First-principles data

We ran Boltzmann equation in r2SCAN on LiSrMgSiN3 in C2/m and found that its share of the lattice thermal conductivity that is tunnelling between modes at 300 K by the Boltzmann equation in r2SCAN is 5.98 %, its ratio of the best direction's lattice thermal conductivity to the worst's at 300 K by the Boltzmann equation in r2SCAN is 1.33, its lattice thermal conductivity in its worst direction at 300 K by the Boltzmann equation in r2SCAN is 6.26 W/(m K), its mean width of the phonons, as a share of their frequency, in r2SCAN at 300 K is 1.6 % and its mean lattice thermal conductivity in r2SCAN at 300 K is 7.2 W/(m K). When the (100) surface of ScVTe2O8 in P21/c is calculated with r2SCAN+rVV10, the ionization energy is 7.45 eV. We ran spin-polarised G0W0 from r2SCAN (with r2SCAN+U's spin-orbit coupling added) on wolframite-type FeWO4 (start: r²SCAN) and found that its band gap by G0W0 from r2SCAN with spin-orbit coupling is 1.11 eV, its splitting of the conduction edge between the spins by G0W0 from r2SCAN with spin-orbit coupling is 0.00 eV and its margin from the conduction edge up to the lowest empty d level by G0W0 from r2SCAN with spin-orbit coupling is 0.00 eV. We ran r2SCAN, from the Fermi surface on CoGa3 in P4_2/mnm and found that its mean plasma frequency is 2.53 eV. We ran Boltzmann equation in r2SCAN+U on Sr2NiMoO6 in I4/m and found that its share of the lattice thermal conductivity that is tunnelling between modes at 300 K by the Boltzmann equation in r2SCAN+U is 17.00 % and its mean width of the phonons, as a share of their frequency, at 300 K by the Boltzmann equation in r2SCAN+U is 3.50 %. In the lab, MgSiN2 (Pna21) shows a thermal conductivity of 23 W/(m K) (ceramic, 300 K) and a thermal conductivity of 23 W/(m K) (polycrystal, 300 K). We ran r2SCAN+rVV10 on orthorhombic MgSiN2 in Pna2_1 and found that its lattice thermal conductivity along a at 300 K by the Boltzmann equation in r2SCAN is 54.50 W/(m K), its lattice thermal conductivity along b at 300 K by the Boltzmann equation in r2SCAN is 62.61 W/(m K), its lattice thermal conductivity along c at 300 K by the Boltzmann equation in r2SCAN is 61.64 W/(m K), its free path beyond which half of the heat is carried at 300 K by the Boltzmann equation in r2SCAN is 220.6 nm, its mean lattice thermal conductivity with one isotope of each element at 300 K by the Boltzmann equation in r2SCAN is 62.41 W/(m K) and its share of the heat-carrying phonons' scattering that is by four-phonon collisions at 300 K by the Boltzmann equation in r2SCAN is 2.2 %. We ran DFT (r2SCAN) on Cd3SeS2 in Cc and found that its shear modulus is 16 GPa and its Young's modulus is 45 GPa. When CuNiSbS3 in P212121 is calculated with hybrid DFT (HSE06), the calculated band gap is 1.34 eV. When MnVO4 in C2/c is calculated with r2SCAN+U, the formation energy is -2.21 eV/atom. We ran DFT (r2SCAN) on Sr2CaTeO6 (11-3) in P2_1/c (remark: perhaps lowered by a distortion) and found that its surface energy is 1.39 J/m2. We ran r2SCAN+rVV10 on spinel CuIn5S8 (110) and found that its surface energy is 0.62 J/m2. When Te2SO7 in Pmn2_1 is calculated with HSE06 with spin-orbit coupling, the calculated band gap is 4.77 eV.